Task: estimate the r2SCAN meta-GGA result for triclinic CaBi<sub>6</sub>O<sub>4</sub>(PO<sub>4</sub>)<sub>4</sub> in P-1.
Answer: calculated least direct gap slope with log volume -2.85 eV and hydrostatic bulk modulus 68.9 GPa

Q: What does r2SCAN meta-GGA give for monoclinic Ag<sub>2</sub>SiF<sub>6</sub> (silver fluorosilicate) in C2/m?
A: The calculated least direct gap slope with log volume is 1.32 eV and the hydrostatic bulk modulus is 24.2 GPa.

Task: estimate the r2SCAN meta-GGA result for trigonal AgNb(AsO<sub>4</sub>)<sub>2</sub> in P-3m1.
Answer: calculated least direct gap slope with log volume 2.05 eV and hydrostatic bulk modulus 61.3 GPa

Q: What does r2SCAN meta-GGA give for MnGa2Se2S2 in P1?
A: The calculated least direct gap slope with log volume is -2.18 eV, the log moment slope with log volume is 0.05 and the hydrostatic bulk modulus is 41.2 GPa.

Q: What does r2SCAN meta-GGA give for rhombohedral SrIn<sub>2</sub>As<sub>2</sub>O<sub>7</sub> in R32?
A: The calculated least direct gap slope with log volume is -2.50 eV and the hydrostatic bulk modulus is 51.4 GPa.

Q: What does r²SCAN+rVV10 give for ScSbSe3 in R3m?
A: The calculated least direct gap slope with log volume is 3.14 eV and the hydrostatic bulk modulus is 35.6 GPa.

Q: What does r²SCAN+rVV10 give for orthorhombic TiP<sub>2</sub>S<sub>6</sub> in Fdd2?
A: The calculated least direct gap slope with log volume is 0.90 eV and the hydrostatic bulk modulus is 13.7 GPa.

Task: estimate the r²SCAN+U result for monoclinic Ba<sub>4</sub>ZrV<sub>3</sub>O<sub>12</sub> in C2.
Answer: calculated least direct gap slope with log volume 1.16 eV, log moment slope with log volume 1.05 and hydrostatic bulk modulus 122 GPa

Q: What does r2SCAN meta-GGA give for triclinic Na<sub>2</sub>Cu<sub>5</sub>Si<sub>4</sub>O<sub>14</sub> in P-1?
A: The calculated least direct gap slope with log volume is -0.55 eV, the log moment slope with log volume is 0.01 and the hydrostatic bulk modulus is 27.2 GPa.

Q: What does r²SCAN+rVV10 give for cubic ZnMnCr<sub>4</sub>Te<sub>8</sub> in F-43m?
A: The calculated least direct gap slope with log volume is -1.65 eV, the log moment slope with log volume is 0.45 and the hydrostatic bulk modulus is 59.1 GPa.

Task: estimate the r²SCAN+rVV10 result for rhombohedral CrGeTe<sub>3</sub> (CGT) in R-3.
Answer: calculated least direct gap slope with log volume 0.55 eV, log moment slope with log volume 0.26 and hydrostatic bulk modulus 24.6 GPa
As measured, CrGeTe3 (R-3) has a bulk modulus of 48 GPa (298 K, Birch-Murnaghan fit with pressure derivative 4, high-pressure XRD).

Q: What does r2SCAN meta-GGA give for ZnScCrS4 in Imma?
A: The calculated least direct gap slope with log volume is 2.04 eV, the log moment slope with log volume is 0.34 and the hydrostatic bulk modulus is 86.7 GPa.

Q: What does r2SCAN meta-GGA give for rhombohedral Li<sub>6</sub>TeO<sub>6</sub> (lithium orthotellurate) in R-3?
A: The calculated least direct gap slope with log volume is -7.31 eV and the hydrostatic bulk modulus is 50.7 GPa.

Q: What does r2SCAN meta-GGA give for La2SnF8 in C2/m?
A: The calculated least direct gap slope with log volume is -0.95 eV and the hydrostatic bulk modulus is 60.4 GPa.

Task: estimate the r²SCAN+rVV10 result for W3Se2S4 in P-6m2.
Answer: calculated least direct gap slope with log volume -1.74 eV and hydrostatic bulk modulus 36.0 GPa

Task: estimate the r²SCAN+rVV10 result for tetragonal SrHI (strontium hydride iodide) in P4/nmm.
Answer: calculated least direct gap slope with log volume 4.26 eV and hydrostatic bulk modulus 16.5 GPa

Q: What does r2SCAN meta-GGA give for tetragonal CsCO in I4/mmm?
A: The calculated least direct gap slope with log volume is -5.96 eV and the hydrostatic bulk modulus is 29.5 GPa.

Q: What does r2SCAN meta-GGA give for trigonal LaZrSbO<sub>6</sub> in P312?
A: The calculated least direct gap slope with log volume is -2.47 eV and the hydrostatic bulk modulus is 130 GPa.

Q: What does r²SCAN+rVV10 give for rhombohedral Ga<sub>2</sub>S<sub>3</sub> (gallium sesquisulfide) in R-3m?
A: The calculated least direct gap slope with log volume is 1.50 eV and the hydrostatic bulk modulus is 35.6 GPa.
Measurements on Ga2S3 (Cc) find a bulk modulus of 49 GPa (powder, high-pressure X-ray diffraction data of Lai et al.).

Task: estimate the r2SCAN meta-GGA result for orthorhombic SrSbO<sub>2</sub>Te in Cmcm.
Answer: calculated least direct gap slope with log volume 1.23 eV, log moment slope with log volume 1.46 and hydrostatic bulk modulus 41.9 GPa

Q: What does r²SCAN+U give for monoclinic TiTaO<sub>4</sub> in Pc?
A: The calculated least direct gap slope with log volume is 3.24 eV, the log moment slope with log volume is 0.14 and the hydrostatic bulk modulus is 205 GPa.

Task: estimate the r2SCAN meta-GGA result for monoclinic KLuW.
Answer: calculated least direct gap slope with log volume 0.68 eV and hydrostatic bulk modulus 103 GPa

Q: What does r²SCAN+rVV10 give for tetragonal C<sub>24</sub>H<sub>20</sub>O<sub>4</sub>PRe in I-4?
A: The calculated least direct gap slope with log volume is 0.15 eV and the hydrostatic bulk modulus is 13.4 GPa.

Q: What does r2SCAN meta-GGA give for monoclinic Sr<sub>5</sub>Ti<sub>2</sub>N<sub>6</sub> in C2/c?
A: The calculated least direct gap slope with log volume is -5.47 eV and the hydrostatic bulk modulus is 69.5 GPa.

Task: estimate the r2SCAN meta-GGA result for Mg2SnTa2O8 in C2/c.
Answer: calculated least direct gap slope with log volume 5.57 eV and hydrostatic bulk modulus 119 GPa

Q: What does r²SCAN+rVV10 give for tetragonal C<sub>10</sub>H<sub>6</sub>Cl<sub>6</sub>HgN<sub>2</sub> in P-4b2?
A: The calculated least direct gap slope with log volume is 2.00 eV and the hydrostatic bulk modulus is 14.2 GPa.

Q: What does r²SCAN+U give for orthorhombic Ba<sub>6</sub>Mn<sub>5</sub>O<sub>16</sub> in Cmce?
A: The calculated least direct gap slope with log volume is -0.54 eV, the log moment slope with log volume is 0.33 and the hydrostatic bulk modulus is 99.4 GPa.

Task: estimate the r2SCAN meta-GGA result for SrCaAg2P2 in P-3m1.
Answer: calculated least direct gap slope with log volume -3.30 eV and hydrostatic bulk modulus 61.0 GPa

Q: What does r²SCAN+U give for SrVO(PO4) in C2/c?
A: The calculated least direct gap slope with log volume is 0.11 eV, the log moment slope with log volume is 0.21 and the hydrostatic bulk modulus is 120 GPa.

Task: estimate the r²SCAN+U result for triclinic CuMn<sub>2</sub>Ti<sub>3</sub>(PO<sub>4</sub>)<sub>6</sub> in P1.
Answer: calculated least direct gap slope with log volume -0.18 eV, log moment slope with log volume 0.03 and hydrostatic bulk modulus 125 GPa

Q: What does r2SCAN meta-GGA give for Cs2LiIr(CN)6 in Fm-3m?
A: The calculated least direct gap slope with log volume is 0.01 eV and the hydrostatic bulk modulus is 28.0 GPa.

Task: estimate the r²SCAN+rVV10 result for hexagonal WS<sub>2</sub> (tungsten disulphide) in P-6m2.
Answer: calculated least direct gap slope with log volume -0.76 eV and hydrostatic bulk modulus 30.1 GPa
As measured, WS2 (P63/mmc) has a bulk modulus of 61 GPa.